Simulation summary

DFT-LDA run on (11-20) TaMoC2 surface (space group P-6m2), thickness t = 8.8 Å finished: average nearest-neighbor distance ⟨d_NN⟩ = 2.102 Å, slab thickness between the outermost nuclei = 7.232 Å, shortest interatomic contact = 1.983 Å
RPBE run on NiCo2S4 (space group I41/amd), Mg substituting for Co, 1 in 8 (remark: doubtful: it includes the strain energy of another functional's geometry) finished: substitution energy E_sub = -0.1 eV
HSE06@PBE run on ordered GeS0.5Se0.5 (space group P2_1/m) finished: theoretical largest energy gap near the Fermi level = 1.597 eV, theoretical HOMO-LUMO gap = 1.597 eV; vs experiment: GeS0.5Se0.5 (alloy, Pnma): band gap = 1.38 eV (polarised absorption and photoreflectance)
BLYP+U run on ZnS, thin (110)-oriented layer, approximately 10 Å thick finished: electron affinity χ = 3.3 eV
DFT (PBE) run on (010) ordered Sn0.5Ge0.5O2 surface (space group P2_1/c), thickness t = 7.5 Å finished: E_surf = 1.2 J m-2
DFT (PBE) run on Heusler LiAg2In (space group Fm-3m), (110) surface, 9.4 Å film finished: vacuum work function = 4.0 eV
HSE06@PBE run on KSbSe2 (space group P2/c), (001) surface, 18.8 Å film finished: theoretical band gap = 1.7 eV
PBE+U run on HgMg4ZnS4Se2 (space group Cm), bismuth-on-sulfur substitution (Bi_S) (site 1 of 4), 1-in-8 replacement finished: net magnetic moment of the simulation cell (spin only) = 0.998 μ_B, largest single-site spin moment (m_max) = 0.322 μ_B
HSE06@PBE run on (10-10) Cd3MgZn2O6 surface (space group P31m), thickness t = 15.2 Å finished: theoretical minimum vertical band gap = 2.087 eV
WC run on B19 WIr (space group Pmma), (100) surface, 11.1 Å film finished: vacuum work function = 5.1 eV
DFT-LDA run on GeC (space group P6_3/mmc), two-dimensional crystal, 3 monolayers finished: ionization potential (IP) = 4.9 eV
r²SCAN+rVV10 run on BN (space group P-6m2), two-dimensional crystal, 1 monolayer finished: ionization potential (IP) = 6.0 eV
DFT (PBEsol) run on ordered Mg0.5Cd0.5F2 (space group P4/mmm) finished: lattice parameter a = 3.642 Å, c = 5.257 Å, density = 5.066 g/cm^3, average nearest-neighbor distance ⟨d_NN⟩ = 2.209 Å, average distance from Cd to its 8 nearest neighbors = 2.304 Å
DFT (PBEsol) run on YRu3AlSi (space group P-6m2), neutral aluminum on the yttrium site (Al_Y), supercell of 36 atoms finished: near-Fermi-level density of states (DOS, window half-width ≈ 0.4 eV) = 0.879 states/eV per atom
DFT (PBEsol) run on ferroelectric LiNbO3 finished: lattice parameter a = 5.132 Å, c = 13.82 Å, density = 4.672 g/cm^3, average nearest-neighbor distance ⟨d_NN⟩ = 1.916 Å, average distance from Li to its 6 nearest neighbors = 2.143 Å; vs experiment: a = 5.148 Å (trigonal, single crystal), density = 4700 kg/m³, or 4.7 g/cm³ (single crystal, trigonal 3m)
DFT-LDA run on ZrGe5N8 (space group R-3m), neutral Zr-on-Ge antisite (4-fold site), 28-atom cell finished: theoretical largest energy gap near the Fermi level = 1.561 eV, theoretical HOMO-LUMO gap = 1.561 eV
DFT (PBEsol) run on ordered Ta0.25Nb0.75P (space group C2), oxygen-on-phosphorus substitution (O_P) (site 3 of 3), 1-in-16 replacement finished: substitution energy E_sub = -0.1 eV
DFT (PBEsol) run on GaP, thin (110)-oriented layer, approximately 12 Å thick, with Sb on the outermost P sites finished: electron affinity χ = 4.0 eV
DFT (PBEsol) run on Ge5Si (space group Imm2), (010) surface, 6.0 Å film, hydrogen-capped finished: theoretical band gap = 1.3 eV
PBE0@PBE run on AlBN2, (11-20) film, about 7 Å thick (on the ordered crystal's own axes) finished: theoretical band gap = 4.4 eV
PET-OMAD-S+D3(BJ) (machine-learned potential) run on Bi2InSbTe6 (space group Pm) finished: V/N = 30 Å3/atom
DFT-LDA run on (001) Na3SbS4 surface (space group I-43m), thickness t = 14.2 Å finished: ionization potential (IP) = 6.1 eV
DFT (PBEsol) run on YScInN3 (space group P3m1) finished: lattice parameter a = 3.319 Å, c = 7.942 Å
DFT (PBEsol) run on Mn3Pt (space group P6_3/mmc) finished: V/N = 11 Å3/atom; vs experiment: Mn3Pt (Pm-3m): volume = 14.08 Å³/atom (diffraction)